Calculations on NbO4Ti (space group Cmmm) with r²SCAN yield an average DOS within approximately ±0.2 eV of the Fermi level of 0.555 states/eV per atom and an energy per atom referenced to the Pmn21 structure of 0.78 meV atom⁻¹.
Calculations on cubic I6Rb2Sn with HSE06 yield a calculated band-gap energy of 0.9 eV.
With r²SCAN, we obtain for Pb3Si3V10 (space group P-62m) an average volume per atom of 16 A^3/atom.
With PBE+D3(BJ), we obtain for AlLaO3 (space group P3m1) (on the lattice of GdAlO3) (remark: without LO-TO splitting) an ω_max(Γ) of 714 1/cm.
Calculations on B3InN4 (space group P-43m) with PBE yield an enthalpy of formation of -0.2 eV/atom.
With PET-OMAD-S (machine-learned potential), we obtain for Sn3SeTe2 (space group P-3m1) (on the lattice of Pb3SeTe2) (remark: without LO-TO splitting) an ω_max(Γ) of 119 1/cm.
With r²SCAN, we obtain for TaWS4 (space group P-6m2) an average DOS within approximately ±0.2 eV of the Fermi level of 0.388 states/eV per atom.
Calculations on MoN2Zr (space group P-6m2) with r²SCAN yield a density ρ of 6.955 g cm⁻³, an average nearest-neighbor distance of 2.102 Å, a lattice constant a of 3.641 Å, a unit cell dimension c of 4.474 Å and a ⟨d⟩ from the Zr site to its 4 NNs of 2.136 Å.
With PBEsol, we obtain for AsNi2SbZn2 (space group P4mm) a lattice constant a of 3.569 Å, a unit cell dimension c of 6.869 Å, a density ρ of 8.440 g cm⁻³, an average nearest-neighbor distance of 2.535 Å, a smallest first-neighbour distance of arsenic of 2.564 Å and a longest As bond length in the first coordination shell of 2.601 Å.
With PET-OMat-S (machine-learned potential), we obtain for β-MoSi2 (space group P6222) (remark: without LO-TO splitting) an ω_max(Γ) of 411 1/cm. Experiment gives MoSi2 (I4/mmm) a highest zone-centre phonon of 440 cm⁻¹ (Raman scattering).
With PBEsol, we obtain for O4SnTi (space group Cmmm) a frequency of the lowest Γ-point optical mode (negative values denote imaginary frequencies) of -95.63 1/cm.
Calculations on cubic BaO3Ru with PBEsol yield a DOS at the Fermi level of 0.562 states/eV per atom, a spin polarization around the Fermi energy of 4.41 %, a Voigt–Reuss–Hill shear modulus of 91.23 GPa, a Young's modulus (Voigt–Reuss–Hill average) of 232.5 GPa, a second-order elastic constant C11 of 289.3 GPa and a second-order elastic constant C12 of 112.8 GPa.
With PBE+D3(BJ), we obtain for ordered NbS1.5Se0.5 (space group P3m1) an average volume per atom of 19 A^3/atom.
Calculations on CGe3Si3Sn (space group Cm) (-0.75% biaxial strain in the (010) plane) with PET-OMAD-S (machine-learned potential) yield an average volume per atom of 19 A^3/atom.
With PBEsol, we obtain for CdSnP2 (space group P-4m2) (at 2 GPa) a frequency of the lowest Γ-point optical mode (negative values denote imaginary frequencies) of 50.84 1/cm.
With PBEsol, we obtain for AlCuGa (space group F-43m) a frequency of the lowest Γ-point optical mode (negative values denote imaginary frequencies) of 193.5 1/cm.